Calculated properties

With r2SCAN+rVV10, we obtain for Tl2BiPuSe4 (space group P2/m) a largest spin moment within a sphere of 4.83 μB. Calculations on CrFe (space group Cmme) with r2SCAN yield a largest spin moment within a sphere of 2.58 μB. With r2SCAN, we obtain for V2Fe3Zn (space group P4/mmm) a largest spin moment within a sphere of 2.41 μB. Calculations on V3Ru2Pt3 (space group Immm) with r2SCAN yield a largest spin moment within a sphere of 1.69 μB. Calculations on CuAl2O4 spinel with r2SCAN yield a largest spin moment within a sphere of 0.69 μB. With r2SCAN+U, we obtain for Ba2Cu(OH)6 (space group P21/c) a largest spin moment within a sphere of 0.70 μB, a mean spin splitting in the top 1 eV of filled states of 0.018 eV, a mean spin splitting in the bottom 1 eV of empty states of 0.005 eV and a best other order less best altermagnet of 0.0 meV per magnetic atom. With r2SCAN+rVV10, we obtain for BaMgMnTe3 (space group Cmcm) a largest spin moment within a sphere of 4.25 μB. Calculations on NaAgFeBr5 (space group C2/c) with r2SCAN+U+rVV10 yield a largest spin moment within a sphere of 3.85 μB. Calculations on SrMn2S4 (space group Fdd2) with r2SCAN yield a largest spin moment within a sphere of 3.57 μB, a mean spin splitting in the top 1 eV of filled states of 0.037 eV, a mean spin splitting in the bottom 1 eV of empty states of 0.027 eV and a best other order less best altermagnet of 6.6 meV per magnetic atom. With r2SCAN+U, we obtain for Ac3Al2VO9 (space group P-3m1) a largest spin moment within a sphere of 1.51 μB. Calculations on CeZn5 (space group P6/mmm) with r2SCAN yield a largest spin moment within a sphere of 0.99 μB. Calculations on CaFeSi3 (space group I4mm) with r2SCAN yield a largest spin moment within a sphere of 0.87 μB. With r2SCAN+U, we obtain for LiBiCu2F8 (space group I422) a largest spin moment within a sphere of 0.79 μB and a best other order less best altermagnet of -1.1 meV per magnetic atom. With r2SCAN+rVV10, we obtain for K3LiNp2S6 (space group C2/m) a largest spin moment within a sphere of 2.93 μB. Calculations on ZnCm2(SO4)2(TeO3)2 (space group P-1) with r2SCAN yield a largest spin moment within a sphere of 6.43 μB. Calculations on NiInGaO4 (space group Imma) with r2SCAN+U yield a largest spin moment within a sphere of 1.70 μB and a best other order less best altermagnet of -9.8 meV per magnetic atom. With r2SCAN, we obtain for V2Pd4Pt3 (space group C2/m) a largest spin moment within a sphere of 1.29 μB. Calculations on paramelaconite (Cu4O3) with r2SCAN yield a largest spin moment within a sphere of 0.57 μB and a best other order less best altermagnet of -8.7 meV per magnetic atom. Experimentally, Cu4O3 (I41/amd) has an ordered moment of 0.46 μB (for Cu, on Cu²⁺, the only magnetic site, by neutron diffraction, on a natural single crystal). With r2SCAN+rVV10, we obtain for Cs3RhCl7 (space group P4/mbm) a largest spin moment within a sphere of 0.58 μB and a best other order less best altermagnet of -4.5 meV per magnetic atom. Calculations on Fe2Al4Si5O18 (space group Cccm) with r2SCAN+U yield a largest spin moment within a sphere of 3.52 μB, a mean spin splitting in the top 1 eV of filled states of 0.001 eV, a mean spin splitting in the bottom 1 eV of empty states of 0.004 eV and a best other order less best altermagnet of 0.0 meV per magnetic atom. Calculations on ScTiCoRu (space group P4mm) with r2SCAN yield a largest spin moment within a sphere of 1.19 μB. Calculations on CoFeGe2O6 (space group C2/c) with r2SCAN+U yield a largest spin moment within a sphere of 3.47 μB. With r2SCAN+U+rVV10, we obtain for NaBaCrCl6 (space group P312) a largest spin moment within a sphere of 2.75 μB. Calculations on MnPd3O6 (space group Cmmm) with r2SCAN+U yield a largest spin moment within a sphere of 4.20 μB. With r2SCAN+U, we obtain for GaCrF5 (space group C2/c) a largest spin moment within a sphere of 3.11 μB. With r2SCAN+U, we obtain for Bi2MgNiO6 (space group P21/c) a largest spin moment within a sphere of 1.67 μB, a mean spin splitting in the top 1 eV of filled states of 0.035 eV, a mean spin splitting in the bottom 1 eV of empty states of 0.043 eV, a largest spin polarisation of a current of 30 % and a best other order less best altermagnet of 20 meV per magnetic atom. Calculations on Mg6NiCrO8 (space group P4/mmm) with r2SCAN+U yield a largest spin moment within a sphere of 3.11 μB. With r2SCAN+U, we obtain for Cs2U2O5F2 (space group C2/m) a largest spin moment within a sphere of 0.81 μB. With r2SCAN+U, we obtain for Li2NiBr4 (space group Cmmm) a largest spin moment within a sphere of 1.64 μB. Calculations on Rb2NpSnSe4 (space group P2/m) with r2SCAN+rVV10 yield a largest spin moment within a sphere of 3.14 μB. Calculations on V4AuGa (space group Cmmm) with r2SCAN yield a largest spin moment within a sphere of 1.41 μB. Calculations on RuRhPt4 (space group P4/mmm) with r2SCAN yield a largest spin moment within a sphere of 1.10 μB.